According to HSE06, hexagonal CuNiP2Sr2 in P-6m2, no. 187 has a bulk modulus of 75 GPa.

At the r2SCAN level, TaIrSi in F-43m (-3% uniaxial strain along [111]) shows an energy relative to the unstrained cell of 15.27 meV/atom and a uniaxial stress, positive in tension of -9.439 GPa.

At the PBEsol level, CaMgTl2Br5Cl in P1 shows a density of 5.005 g/cm³, a mean distance to the nearest neighbour of 2.741 Å, a lattice constant a of 7.317 Å, a lattice constant b of 7.412 Å, a lattice constant c of 7.572 Å and a mean distance from Cl to its 2 nearest neighbours of 2.576 Å.

According to LDA+SOC, cubic BaO4Sr3 in Pm-3m, no. 221 (+2% biaxial strain in the (001) plane, other dimensions held) has an energy relative to the unstrained cell of 9.627 meV/atom and a mean in-plane stress, positive in tension of 4.202 GPa.

According to r2SCAN, LaCuSn3 in I4mm has an energy of formation of -0.36 eV/atom.

According to vdW-DF-cx, trigonal FH2Na3 in P-3m1, no. 164 has an elastic constant C33 of 60.72 GPa, an elastic constant C44 of 23.00 GPa, a Poisson's ratio (Hill average) of 0.178, a longitudinal speed of sound in a polycrystal of 5.807 km/s, a transverse speed of sound in a polycrystal of 3.633 km/s and an elastic Debye temperature of 495.9 K.

At the optPBE-vdW level, Be2SnGeP2As2 in C2 (remark: doubtful) shows a mean electron mass of 0.32 m_e.

At the SCAN+rVV10 level, GaNbO4 in I-4m2 shows a calculated band gap of 2.21 eV.

At the r²SCAN+SOC level, tetragonal N4Sr2TiZr in P4mm, no. 99 shows an energy of formation of -1.58 eV/atom.

According to PBEsol, hexagonal As2Nb5P3 in P-6m2, no. 187 (remark: without LO-TO splitting) has a top optical phonon of 390 cm-1.

According to r2SCAN, tetragonal GeRb2S4Zn in I-42m, no. 121 (on the lattice of Rb2ZnGeSe4) (remark: without LO-TO splitting) has a top optical phonon of 374 cm-1.

At the AM05 level, hexagonal B2SeTeZr4 in P-6m2, no. 187 shows an energy of formation of -0.99 eV/atom.

At the PBEsol level, Al3GaN4 in Amm2 shows a highest zone-centre vibration of the computed cell of 783.5 cm⁻¹ and an energy of mixing from GaN and AlN in the P42/mnm structure of 5.584 meV/atom.

At the PBEsol+DMFT level, monoclinic O2Ru2S4Sr in C2, no. 5 (+2% biaxial strain in the (001) plane) shows a largest lasting moment of a d shell in the paramagnet of 0.231 μB, a largest instantaneous moment of a d shell of 1.659 μB and a mass enhancement of the quasiparticles of 1.187.

At the r2SCAN level, stannite-type CdCu2SnTe4 (+1.6% uniaxial strain along [001]) shows an energy relative to the unstrained cell of 0.866 meV/atom and a uniaxial stress, positive in tension of 0.591 GPa.

According to r2SCAN, cubic Laves phase LaNi2 (remark: without LO-TO splitting) has a top optical phonon of 215 cm-1.

According to LDA, orthorhombic AsNiSc2 in Amm2, no. 38 (-3% biaxial strain in the (001) plane) has a volume of 16.0 Å³/atom.

According to HSE06+D3, MgTe in R-3m (+2% uniaxial strain along [11-20]) has a volume of 33.1 Å³/atom. When unstrained MgTe (P63mc) is measured, the volume is 32.42 Å³/atom (diffraction).

According to r2SCAN, rhombohedral Hg3Mg2Se5 in R3m, no. 160 (remark: without LO-TO splitting) has a top optical phonon of 303 cm-1.

According to r2SCAN, monoclinic O6P2Sr in C2/m, no. 12 has a mean electron mass of 0.48 m_e.

According to optB88-vdW, rhombohedral CPSc2 in R-3m, no. 166 (on the lattice of Sc2PO) has a density of states within about 0.2 eV of the Fermi level of 0.550 states/eV per atom and a mean Fermi velocity of 4.857 10⁵ m/s.

According to PBEsol, monoclinic Cd2HgMgS4 in Pm, no. 6 (-2.4% uniaxial strain along [001]) has an energy relative to the unstrained cell of 2.019 meV/atom and a uniaxial stress, positive in tension of -1.082 GPa.

At the r2SCAN level, orthorhombic CaCoLaRh in Amm2, no. 38 (remark: doubtful: it relaxed to a cell whose proportions differ from the given one's by over 8%) shows an energy of formation of -0.22 eV/atom.

According to PBEsol, monoclinic GeS8Sn3 in C2, no. 5 has an energy of formation of -0.33 eV/atom.

At the LDA level, trigonal PtS2Te2Zr in P3m1, no. 156 (remark: doubtful: it includes the strain energy of another functional's geometry) shows an energy of formation of -0.93 eV/atom.

According to LDA, In3P2As in Imm2 has a lowest optical phonon at the zone centre (negative if imaginary) of 57.55 cm⁻¹.

At the HSE06 level, trigonal AlRu2 in P-3m1, no. 164 (on the lattice of Cu2Al) shows a calculated band gap of 0.00 eV.

At the HSE06 level, orthorhombic TiZr3 in Pmm2, no. 25 (remark: doubtful: it includes the strain energy of another functional's geometry) shows an energy of formation of 0.07 eV/atom.

At the PBEsol level, rhombohedral CNTaZr in R3m, no. 160 shows a volume of 11.4 Å³/atom.

At the r²SCAN+D3(BJ)-ATM level, scheelite LuO4V (+1% biaxial strain in the (110) plane) shows a mean electronic relative permittivity of 4.810 and a long-wavelength refractive index (mean over directions) of 2.193.

At the PBEsol level, tetragonal In2Se4Zn in P-42m, no. 111 shows a lowest optical phonon at the zone centre (negative if imaginary) of 53.39 cm⁻¹.

According to rVV10, Bi3SbS4Te2 in Cm has a density of 6.452 g/cm³, a mean distance to the nearest neighbour of 2.908 Å, a lattice constant a of 19.31 Å, a lattice constant b of 4.188 Å, a lattice constant c of 7.261 Å and a β of the conventional cell of 97.21 °.